{"formula": "monoclinic VMg₃O₄", "sg": "P2/c", "case": "neutral antisite vanadium on the magnesium sublattice (site 2 of 3), periodic cell with 32 atoms", "xc": "evGW0@r2SCAN", "theoretical max. energy gap near E_F [eV]": 2.926, "theoretical energy separation between the highest filled and lowest empty states [eV]": 2.926}
{"formula": "trigonal CaBa₃Ge₂O₈", "sg": "P-3m1", "xc": "HSE06", "theoretical max. energy gap near E_F [eV]": 6.031, "theoretical energy separation between the highest filled and lowest empty states [eV]": 6.031}
{"formula": "tetragonal IrRb₄O₄", "sg": "I4/m", "case": "Oᵢ[0], periodic cell with 36 atoms", "xc": "HSE06", "remark": "not the ground state", "theoretical max. energy gap near E_F [eV]": 1.744, "theoretical energy separation between the highest filled and lowest empty states [eV]": 1.744, "total spin moment per cell [Bohr magnetons]": 12, "maximum atom-resolved spin moment [Bohr magnetons]": 1.456}
{"formula": "triclinic MgP₂H₁₀O₁₀", "sg": "P-1", "case": "Ge_P, on 1 of 4 sublattice sites", "xc": "DD-PBE0", "theoretical max. energy gap near E_F [eV]": 4.607, "theoretical energy separation between the highest filled and lowest empty states [eV]": 4.059, "total spin moment per cell [Bohr magnetons]": 1, "maximum atom-resolved spin moment [Bohr magnetons]": 0.107}
{"formula": "tetragonal Al₂Ga₃ScN₆", "sg": "P-4m2", "xc": "DD-r2SCANH", "theoretical max. energy gap near E_F [eV]": 4.246, "theoretical energy separation between the highest filled and lowest empty states [eV]": 4.246}
{"formula": "orthorhombic ordered Mg₀.₅Cd₀.₅Se", "sg": "Pmc2₁", "case": "V_Se[0] (site 2 of 2), periodic cell with 32 atoms", "xc": "HSE06", "theoretical max. energy gap near E_F [eV]": 2.676, "theoretical energy separation between the highest filled and lowest empty states [eV]": 2.676}
{"formula": "1T-HfSe2", "sg": "P-3m1", "xc": "HISS", "theoretical max. energy gap near E_F [eV]": 1.491, "theoretical energy separation between the highest filled and lowest empty states [eV]": 1.491, "measured": "band gap 1.13 eV"}
{"formula": "Bi3Te2S", "sg": "P-3m1", "case": "Cd substituting for Bi (next to 6 Te), 16.7% Cd", "xc": "HSE06+D3(BJ)", "theoretical max. energy gap near E_F [eV]": 0.250, "theoretical energy separation between the highest filled and lowest empty states [eV]": 0.000}
{"formula": "Mo2S3Se", "sg": "Pmc21", "xc": "PBE0", "theoretical max. energy gap near E_F [eV]": 2.122, "theoretical energy separation between the highest filled and lowest empty states [eV]": 2.122, "measured": "Mo2S3Se (alloy, P63/mmc): optical gap 1.79 eV (1 layer, photoluminescence)"}
{"formula": "rhombohedral YNaK₂I₆", "sg": "R3", "xc": "HSE06", "theoretical max. energy gap near E_F [eV]": 4.540, "theoretical energy separation between the highest filled and lowest empty states [eV]": 4.540}
{"formula": "M'-type TaYO₄", "case": "Au_Ta, on 1 of 4 sublattice sites", "xc": "HSE06", "theoretical max. energy gap near E_F [eV]": 3.404, "theoretical energy separation between the highest filled and lowest empty states [eV]": 3.404, "measured": "TaYO4 (P2/c): optical gap 5.1 eV (at an unstated temperature, from absorption and luminescence, on a powder)"}
{"formula": "orthorhombic MoMgO₄", "sg": "Cmcm", "case": "V_Mo[0], periodic cell with 36 atoms", "xc": "DSH", "theoretical max. energy gap near E_F [eV]": 6.477, "theoretical energy separation between the highest filled and lowest empty states [eV]": 6.477, "total spin moment per cell [Bohr magnetons]": 2, "maximum atom-resolved spin moment [Bohr magnetons]": 0.872, "measured": "MoMgO4 (C2/m): optical gap 4.97 eV (the energy at which the edge's Urbach tails converge, from 100 to 500 K, by optical absorption, on a single crystal)"}
{"formula": "monoclinic GaLaSe₂", "sg": "Pm", "case": "V_Se[0] (next to 2 Ga), periodic cell with 24 atoms", "xc": "r2SCAN", "theoretical max. energy gap near E_F [eV]": 0.511, "theoretical energy separation between the highest filled and lowest empty states [eV]": 0.511}
{"formula": "rhombohedral NiBa₄O₆", "sg": "R-3c", "case": "Liᵢ[0], periodic cell with 44 atoms", "xc": "DD-PBE0", "theoretical max. energy gap near E_F [eV]": 2.646, "theoretical energy separation between the highest filled and lowest empty states [eV]": 2.646, "total spin moment per cell [Bohr magnetons]": 1, "maximum atom-resolved spin moment [Bohr magnetons]": 0.850}
{"formula": "triclinic Ta₂In₂CO₇", "sg": "P1", "case": "middle dopant pair", "xc": "r2SCAN", "theoretical max. energy gap near E_F [eV]": 0.857, "theoretical energy separation between the highest filled and lowest empty states [eV]": 0.857}
{"formula": "Mg2SiO4", "sg": "Fd-3m", "case": "Lu substituting for Mg, 1 in 8", "xc": "HISS", "theoretical max. energy gap near E_F [eV]": 5.480, "theoretical energy separation between the highest filled and lowest empty states [eV]": 1.184, "total spin moment per cell [Bohr magnetons]": 1, "measured": "undoped Mg2SiO4 (forsterite, Pnma): band gap 7.8 eV"}
{"formula": "zincblende GaN", "case": "Se_Ga, on 1 of 16 sublattice sites", "xc": "HISS", "theoretical max. energy gap near E_F [eV]": 1.772, "theoretical energy separation between the highest filled and lowest empty states [eV]": 1.772, "total spin moment per cell [Bohr magnetons]": 1, "maximum atom-resolved spin moment [Bohr magnetons]": 0.501, "measured": "undoped GaN (zincblende, F-43m): band gap 3.3 eV (0 K)"}
{"formula": "rhombohedral ordered Mg₀.₆₂₅Zn₀.₃₇₅O", "sg": "R-3m", "case": "Cu_Mg (site 2 of 3), x_Cu = 20%", "xc": "PBEsol", "theoretical max. energy gap near E_F [eV]": 0.479, "theoretical energy separation between the highest filled and lowest empty states [eV]": 0.479}
{"formula": "tetragonal Tl₂SeI₄", "sg": "I4/mmm", "case": "V_Tl[0], periodic cell with 28 atoms", "xc": "HSE12s", "theoretical max. energy gap near E_F [eV]": 1.859, "total spin moment per cell [Bohr magnetons]": 1, "maximum atom-resolved spin moment [Bohr magnetons]": 0.067}
{"formula": "Sb₃AsS₆", "case": "V_As[0] in a sheet, periodic cell with 40 atoms", "xc": "HSE06", "theoretical max. energy gap near E_F [eV]": 1.078, "maximum atom-resolved spin moment [Bohr magnetons]": 0.114}
{"formula": "monoclinic Hg₄SiSe₆", "sg": "Cc", "case": "Ge_Si, on 1 of 4 sublattice sites", "xc": "HSE06", "theoretical max. energy gap near E_F [eV]": 0.743, "theoretical energy separation between the highest filled and lowest empty states [eV]": 0.743}
{"formula": "orthorhombic NpNaCO₅", "sg": "Pmn2₁", "case": "V_O[0] (site 3 of 4), periodic cell with 32 atoms", "xc": "r2SCANh", "remark": "doubtful", "theoretical max. energy gap near E_F [eV]": 1.552, "theoretical energy separation between the highest filled and lowest empty states [eV]": 0.845}
{"formula": "monoclinic GaNa₂I₃", "sg": "C2/m", "case": "Se_I (site 1 of 2), on 1 of 15 sublattice sites", "xc": "HSE06", "theoretical max. energy gap near E_F [eV]": 2.264, "theoretical energy separation between the highest filled and lowest empty states [eV]": 0.718, "total spin moment per cell [Bohr magnetons]": 1, "maximum atom-resolved spin moment [Bohr magnetons]": 0.198}
{"formula": "orthorhombic Ta₂CuO₆", "sg": "Imm2", "xc": "r2SCAN+rVV10", "remark": "doubtful", "theoretical max. energy gap near E_F [eV]": 1.522, "measured": "Ta2CuO6 (phase not stated): band gap 2.4 eV"}
{"formula": "triclinic Ga₂NP", "sg": "P1", "case": "S_P (site 2 of 2), on 1 of 8 sublattice sites", "xc": "r2SCAN", "theoretical max. energy gap near E_F [eV]": 0.717, "theoretical energy separation between the highest filled and lowest empty states [eV]": 0.000}
{"formula": "cubic RuYb₂H₆", "sg": "Fm-3m", "xc": "SCAN+rVV10", "remark": "4f levels left out", "theoretical max. energy gap near E_F [eV]": 3.088, "theoretical energy separation between the highest filled and lowest empty states [eV]": 3.088}
{"formula": "triclinic ordered GeS₀.₃₇₅Se₀.₆₂₅", "sg": "P1", "xc": "HSE06", "theoretical max. energy gap near E_F [eV]": 1.534, "theoretical energy separation between the highest filled and lowest empty states [eV]": 1.534}
{"formula": "Th3P4-type Hf₃N₄", "case": "Na_Hf, on 1 of 12 sublattice sites", "xc": "optB88-vdW", "theoretical max. energy gap near E_F [eV]": 1.413, "theoretical energy separation between the highest filled and lowest empty states [eV]": 0.000, "measured": "undoped Hf3N4 (cubic Th3P4 type, I-43d): band gap 1.8 eV (nearly direct; spectroscopy combined with theory, soft X-ray spectroscopy)"}
{"formula": "Ga6AlP4As3", "sg": "Imm2", "case": "In substituting for Ga (site 6 of 6), 1 in 12", "xc": "HSE06", "theoretical max. energy gap near E_F [eV]": 2.034, "theoretical energy separation between the highest filled and lowest empty states [eV]": 2.034}
{"formula": "zincblende ZnO", "case": "P_O, on 1 of 16 sublattice sites", "xc": "HSE06", "theoretical max. energy gap near E_F [eV]": 1.237, "theoretical energy separation between the highest filled and lowest empty states [eV]": 0.000, "total spin moment per cell [Bohr magnetons]": 1, "maximum atom-resolved spin moment [Bohr magnetons]": 0.264, "measured": "undoped ZnO (zinc blende, F-43m): band gap 3.27 eV"}
{"formula": "monoclinic CrRbCl₃", "sg": "C2/c", "case": "V_Cl[0] (site 3 of 3), periodic cell with 40 atoms", "xc": "LDA", "remark": "not the ground state", "theoretical max. energy gap near E_F [eV]": 0.204, "theoretical energy separation between the highest filled and lowest empty states [eV]": 0.000}
{"formula": "monoclinic V₂Ca₃O₈", "sg": "C2/m", "case": "Nb_V, on 1 of 8 sublattice sites", "xc": "WC", "theoretical max. energy gap near E_F [eV]": 3.509, "theoretical energy separation between the highest filled and lowest empty states [eV]": 3.509, "measured": "undoped V2Ca3O8 (R3c): optical gap 3.5 eV (fundamental absorption boundary, optical absorption)"}